How well do first-principles methods describe Na9Co2O7 (Pca21)?

Volume
- calculated, r2SCAN+U: 13.09 Å³/atom
- expt.: 13.39 Å³/atom (diffraction)